Q: What does LDA give for Sn4SeTe3 (space group P2/c)?
A: The calculated widest band gap in the vicinity of the Fermi level is 0.201 eV and the calculated energy separation between the highest filled and lowest empty states is 0.201 eV.

Q: What does HSE06 give for a vanadium-on-tungsten substitution in tungsten dinitride (space group Fd-3m, no. 227) (6.25% V substitution)?
A: The calculated widest band gap in the vicinity of the Fermi level is 1.278 eV and the calculated energy separation between the highest filled and lowest empty states is 0.000 eV.

Task: estimate the HSE12s result for InSc4YN6 (space group Pm, no. 6).
Answer: calculated widest band gap in the vicinity of the Fermi level 1.704 eV and calculated energy separation between the highest filled and lowest empty states 1.704 eV

Q: What does LDA give for CN (space group Pnnm, no. 58)?
A: The calculated widest band gap in the vicinity of the Fermi level is 3.968 eV and the calculated energy separation between the highest filled and lowest empty states is 3.968 eV.

Q: What does HSE06 give for a neutral O vacancy in LuScB2O6 (space group R-3) (40-atom cell)?
A: The calculated widest band gap in the vicinity of the Fermi level is 3.828 eV and the calculated energy separation between the highest filled and lowest empty states is 3.828 eV.

Task: estimate the PBEsol result for a neutral Sn vacancy in K2CaSnO4 (space group P2/m) (32-atom cell).
Answer: calculated widest band gap in the vicinity of the Fermi level 2.658 eV and calculated energy separation between the highest filled and lowest empty states 0.000 eV

Q: What does HSE06 give for Ga_Al (site 5 of 6) in Al3P2As (space group Pm, no. 6) (on 1 of 12 sublattice sites)?
A: The calculated widest band gap in the vicinity of the Fermi level is 1.970 eV and the calculated energy separation between the highest filled and lowest empty states is 1.970 eV.

Task: estimate the HSE06 result for As substituting for S (site 1 of 3) in Cd5Zn3S3Se5 (space group P3m1) (1 in 9).
Answer: calculated widest band gap in the vicinity of the Fermi level 1.522 eV and calculated energy separation between the highest filled and lowest empty states 0.000 eV

Q: What does SOGGA give for Zr_Nb in NbTlOF4 (space group C2, no. 5) (on 1 of 4 sublattice sites)?
A: The calculated widest band gap in the vicinity of the Fermi level is 3.195 eV and the calculated energy separation between the highest filled and lowest empty states is 0.000 eV.

Q: What does HSE06 give for a vanadium-on-titanium substitution (site 1 of 2) in TiSi3C4 (space group P3m1, no. 156) (12.5% V substitution)?
A: The calculated widest band gap in the vicinity of the Fermi level is 0.882 eV, the calculated energy separation between the highest filled and lowest empty states is 0.000 eV, the total spin magnetic moment of the cell is 1 Bohr magnetons and the maximum site-projected spin moment is 0.435 Bohr magnetons.

Q: What does r2SCAN give for neutral P_In (site 1 of 2) in AlGaInP3 (space group P1, no. 1) (24-atom host supercell)?
A: The calculated widest band gap in the vicinity of the Fermi level is 0.685 eV and the calculated energy separation between the highest filled and lowest empty states is 0.685 eV.

Q: What does HISS give for Co_Fe in GaFeCaO4 (space group Cmcm, no. 63) (on 1 of 6 sublattice sites)?
A: The calculated widest band gap in the vicinity of the Fermi level is 4.557 eV, the calculated energy separation between the highest filled and lowest empty states is 4.557 eV, the total spin magnetic moment of the cell is 1 Bohr magnetons and the maximum site-projected spin moment is 4.023 Bohr magnetons.

Q: What does PBEsol give for VCoO4 (space group Cmcm, no. 63)?
A: The calculated widest band gap in the vicinity of the Fermi level is 0.340 eV and the calculated energy separation between the highest filled and lowest empty states is 0.340 eV.

Task: estimate the r2SCAN result for a neutral Li vacancy in NaLiSiH6 (space group P312) (72-atom cell).
Answer: calculated widest band gap in the vicinity of the Fermi level 2.563 eV and calculated energy separation between the highest filled and lowest empty states 0.000 eV

Task: estimate the HSE06 result for cesium diuranate (space group C2/m, no. 12).
Answer: calculated widest band gap in the vicinity of the Fermi level 3.509 eV and calculated energy separation between the highest filled and lowest empty states 3.509 eV

Q: What does HSE06 give for TiZrBa2O6 (space group Fm-3m, no. 225)?
A: The calculated widest band gap in the vicinity of the Fermi level is 3.847 eV and the calculated energy separation between the highest filled and lowest empty states is 3.847 eV.
When TiZrBa2O6 (alloy, Pm-3m) is measured, the band gap is 3.3 eV (diffuse reflectance).

Q: What does PBEsol+D3(BJ) give for cinnabar-type mercuric oxide?
A: The calculated widest band gap in the vicinity of the Fermi level is 1.326 eV and the calculated energy separation between the highest filled and lowest empty states is 1.326 eV.
In the lab, HgO (Pnma) shows a band gap of 2.21 eV (300 K).

Task: estimate the HSE06+D3(BJ) result for Se_S (site 2 of 3) in arsenic pentasulfide (space group C2/c, no. 15) (10% Se substitution).
Answer: calculated widest band gap in the vicinity of the Fermi level 1.934 eV and calculated energy separation between the highest filled and lowest empty states 1.934 eV
As measured, undoped As2S5 (amorphous) has an optical gap of 2.2 eV (optical absorption edge).

Task: estimate the r2SCAN result for Sc_Pb (site 2 of 2) in Pb2TlLiO6 (space group R3, no. 146) (on 1 of 8 sublattice sites).
Answer: calculated widest band gap in the vicinity of the Fermi level 0.642 eV and calculated energy separation between the highest filled and lowest empty states 0.000 eV

Q: What does r2SCAN+rVV10 give for Ir_Sc in wolframite-type scandium tantalate (on 1 of 8 sublattice sites)?
A: The calculated widest band gap in the vicinity of the Fermi level is 2.261 eV and the calculated energy separation between the highest filled and lowest empty states is 2.261 eV.

Task: estimate the PBEsol+U+SOC result for Y_Mg in normal spinel magnesium aluminate (on 1 of 8 sublattice sites).
Answer: calculated widest band gap in the vicinity of the Fermi level 4.914 eV and calculated energy separation between the highest filled and lowest empty states 0.000 eV

Q: What does HSE06 give for neutral Va_Hg (next to 4 S) in Zn5Hg3S4Te4 (space group Pm, no. 6) (32-atom host supercell) (remark: doubtful: the run may have ended in a false, metastable or unconverged electronic or spin state)?
A: The calculated widest band gap in the vicinity of the Fermi level is 0.984 eV and the calculated energy separation between the highest filled and lowest empty states is 0.000 eV.

Q: What does HSE06 give for β′-molybdenum trioxide (remark: doubtful)?
A: The calculated widest band gap in the vicinity of the Fermi level is 2.709 eV and the calculated energy separation between the highest filled and lowest empty states is 2.709 eV.
In experiments on MoO3 (Pnma), the optical gap is 3.05 eV (approximate).

Q: What does LDA give for neutral Va_Ga in Al7GaN8 (space group Amm2, no. 38) (64-atom host supercell)?
A: The calculated widest band gap in the vicinity of the Fermi level is 3.266 eV and the calculated energy separation between the highest filled and lowest empty states is 0.000 eV.

Q: What does SOGGA give for Cl_O (4-fold site) in tetragonal strontium titanate (on 1 of 24 sublattice sites)?
A: The calculated widest band gap in the vicinity of the Fermi level is 1.982 eV and the calculated energy separation between the highest filled and lowest empty states is 0.000 eV.
In experiments on undoped SrTiO3 (perovskite, I4/mcm), the band gap is 3.22 eV (single crystal, 8 K, photoluminescence).

Task: estimate the r2SCAN result for Ag substituting for Mg in MgTa2O6 (space group P42/mnm) (1 in 4).
Answer: calculated widest band gap in the vicinity of the Fermi level 1.926 eV and calculated energy separation between the highest filled and lowest empty states 0.000 eV
As measured, undoped MgTa2O6 (P42/mnm) has a band gap of 4.28 eV (absorption edge in optical transmission).

Task: estimate the HSE06 result for Bi2Se3O10 (space group C2/c, no. 15).
Answer: calculated widest band gap in the vicinity of the Fermi level 5.103 eV and calculated energy separation between the highest filled and lowest empty states 5.103 eV

Q: What does HSE06 give for a neutral Al vacancy (next to 1 As and 3 P) in InAl3P3As (space group C2) (48-atom cell)?
A: The calculated widest band gap in the vicinity of the Fermi level is 0.697 eV, the calculated energy separation between the highest filled and lowest empty states is 0.697 eV, the total spin magnetic moment of the cell is 1 Bohr magnetons and the maximum site-projected spin moment is 0.188 Bohr magnetons.

Task: estimate the DD-RSH-CAM result for P_Se in Cd2Rb2OSe2 (space group C2/m, no. 12) (on 1 of 8 sublattice sites) (remark: doubtful).
Answer: calculated widest band gap in the vicinity of the Fermi level 1.530 eV

Task: estimate the MGGAC result for a neutral Sb-on-P antisite in Al3PAsSb (space group C2221) (24-atom cell).
Answer: calculated widest band gap in the vicinity of the Fermi level 1.690 eV and calculated energy separation between the highest filled and lowest empty states 1.690 eV

Q: What does HSE06 give for Pb_In (site 1 of 3) in AlIn3Cu4Se8 (space group P1, no. 1) (on 1 of 6 sublattice sites)?
A: The calculated widest band gap in the vicinity of the Fermi level is 0.893 eV and the calculated energy separation between the highest filled and lowest empty states is 0.000 eV.
Experiment gives CuIn0.75Al0.25Se2 (alloy, I-42d) a band gap of 1.2 eV (film, optical transmission).

Task: estimate the r2SCAN result for neutral Va_H in H2ZnSO5 (space group C2/c, no. 15) (36-atom host supercell).
Answer: calculated widest band gap in the vicinity of the Fermi level 4.612 eV and calculated energy separation between the highest filled and lowest empty states 0.363 eV